DFT results

At the time-dependent r²SCAN level, the bismuth ruthenium oxide Bi₆RuO₁₂ (P1̄) shows a TDDFT principal electron energy-loss peak position of 20.2 eV.
According to DFT-r2SCAN, Ag₂Cr₃Hf₄O₂₄Si₃ (R32) has an ε_s of 10.2.
According to DFT-r2SCAN, CdInGaGeN4 (P21) has a V/N of 13.2 Å3/atom.
According to DFT-r2SCAN, the manganese iron arsenide Mn₅FeAs₄ (I222) has a D_calc of 5.17 g/cm^3 and an E_coh of 3.54 eV/atom.
At the DFT-r2SCAN level, Zr2BeB3 (P6/mmm) (spin-orbit: if heavy) shows a phonon-limited resistivity at 300 K along the most conductive direction (r2SCAN, with any spin-orbit correction) of 10.20 μΩ-cm, a maximum-to-minimum directional resistivity ratio from r2SCAN with any spin-orbit coupling correction of 1.46, a ρ_ph(77 K) from Ziman's formula (r2SCAN, with any SOC correction) of 0.67 μΩ-cm, a phonon-limited temperature coefficient of resistivity α (300 K) of 0.495 % per K, an electron transport relaxation time τ_tr at 300 K (Drude model, r2SCAN, incl. any SOC correction) of 18.5 fs and an unscreened free-carrier plasma energy (r2SCAN meta-GGA, any SOC correction included) of 4.81 eV.
At the DFT-r2SCAN level, the indium tin oxide In₃SnO₆ (Ia3̄) shows a difference in reflectivity between polarization directions at a wavelength of 633 nm of 0 points, a mean interband contribution to Im ε between 800 and 2500 nm of 1.9, a spectrally averaged (700–1350 nm) volume-normalised absorption of a small nanosphere in water of 40.1 μm² per μm³ and a spectrally averaged (400–700 nm) volume-normalised absorption of a small nanosphere in water of 2.8 μm² per μm³.
According to r²SCANh, the barium tantalum oxide BaTa₂O₆ (C2/m) has a magnetic moment per atom of 0.00 Bohr magnetons per atom.
In the lab, SnTa2O6 (C2/c) shows a refractive index of 2.418 (at 589 nm, middle principal value). At the HSE06 with independent particles, at long wavelengths level, the tin tantalum oxide SnTa₂O₆ (C2/c) (wavelength: 532) shows a long-wavelength refractive index (HSE06-IPA) of 2.22 and a long-wavelength birefringence in the independent-particle approximation with HSE06 bands of 0.130.
According to r²SCAN+rVV10, the (101) surface of lead zirconium sulfide PbZrS₃ (Pnma) has a γ_surf of 0.65 J/m^2.
At the DFT-r2SCAN level, Sm5TaMoO12 (C2) shows a high-frequency dielectric constant of 4.46, a min. optical phonon freq. of 74 cm⁻¹, a wavenumber of the highest vibrational mode at the Brillouin zone center with TO–LO splitting of 774 cm⁻¹, a refractive index for light polarised along the slowest principal axis of 2.20 and a largest principal value of Z*(Ta) of 6.75 e.
At the r²SCAN+rVV10 level, K₂NaS₃SbSe (Cm) shows a hydrostatic piezoelectric charge coefficient of 10.9 pC/N, a largest shear component of the piezoelectric tensor d_ij of 78.5 pC/N and a maximum thickness-shear electromechanical coupling coefficient k² of 32.8 %.
At the rev-vdW-DF2 level, the lithium magnesium boride LiMg₂B₄ (R3̄m) shows a magnetic moment per atom of 0.00 Bohr magnetons per atom.
At the r²SCAN+rVV10 level, CdGeTe2 (P3m1) shows a D_calc of 5.94 g/cm^3, a decomposition energy ΔE_d (compound minus competing phases) of 74 meV/atom and an E_coh of 2.82 eV/atom.
According to DFT-PBEsol, Ca₇O₃₉Si₁₆ (R3) has a shear modulus G of 31 GPa and a modulus of elasticity in tension of 80 GPa.
At the r²SCAN+rVV10 level, the sodium niobium vanadium telluride Na₃Nb₂VTe₆ (P6₃/mcm) shows a V/N of 25.4 Å3/atom.
At the r²SCAN+rVV10 level, the zirconium bromide ZrBr₂ (P6₃/mmc) (temperature: 300) shows a lattice contribution to the c-axis thermal conductivity at 300 K from Boltzmann transport theory at the r2SCAN level of 1.50 W m-1 K-1.
According to r²SCAN+rVV10, the (061) surface of sodium beryllium boride NaBeB₄ (Cmcm) has an electron work function of 3.80 eV.
Measurements on LaO4V (P21/c) find a volume of 13.91 Å³/atom (diffraction). At the DFT-r2SCAN level, tetragonal LaO₄V shows a V/N of 15.2 Å3/atom.
At the Boltzmann equation in r²SCAN, with Be's mass set to 65.4 level, the zinc beryllium sulfide Zn₃BeS₄ (P4̄3m) (temperature: 300, mass of: Be, mass: 65.4) shows a coherence fraction κ_C/(κ_P + κ_C) at 300 K from r2SCAN BTE calculations with one element's mass modified of 0.98 %, a four-phonon scattering fraction for heat-carrying modes at 300 K from the Boltzmann transport equation with r2SCAN and an altered atomic mass for one element of 11.1 %, a phonon MFP at 50% κ_L accumulation at 300 K from the r2SCAN BTE with the atomic mass of one element modified of 238.0 nm, a κ_L along a at 300 K (BTE, r2SCAN, one element's mass modified) of 25.09 W m-1 K-1, a b-axis lattice thermal conductivity at 300 K (BTE, r2SCAN) with the atomic mass of one element changed of 25.09 W m-1 K-1 and a phonon thermal conductivity in the c direction at 300 K from the BTE with r2SCAN force constants and one element assigned a different mass of 25.09 W m-1 K-1.
According to Boltzmann equation in r²SCAN, C₄GeSi₃ (Pmn2₁) (temperature: 300, grain: 20) has an average lattice thermal conductivity at 300 K from the Boltzmann transport equation with r2SCAN of 197.57 W m-1 K-1, a lowest directional κ_L at 300 K (r2SCAN, phonon BTE) of 185.00 W m-1 K-1, a ratio of largest to smallest principal lattice thermal conductivity at 300 K from the phonon Boltzmann equation at the r²SCAN level of 1.12, an average frequency-normalised phonon linewidth at 300 K (Boltzmann transport, r2SCAN) of 0.17 %, a fractional contribution of intermode tunnelling to κ_ph at T = 300 K from the phonon Boltzmann equation in r2SCAN of 0.07 % and an average lattice thermal conductivity at 300 K for a grain size of 20 nm (r2SCAN) of 13.2 W m-1 K-1.
According to DFT-r2SCAN, Al₃As₄CuSeSi (P1) has a bulk modulus B of 76 GPa.
At the DFT-r2SCAN level, the (11-1) surface of SmAcBe2O5 (P21/c) shows a γ_surf of 1.11 J/m^2.
According to DFT-PBEsol, the (310) surface of strontium carbide Sr₂C₃ (I4̄3d) has a γ_surf of 0.71 J/m^2.
According to phonons alone in r²SCAN, at 300 K, the titanium rhenium nitride Ti₆ReN₄ (I4/mmm) has an electron λ_mfp (300 K, r2SCAN) of 4.8 nm.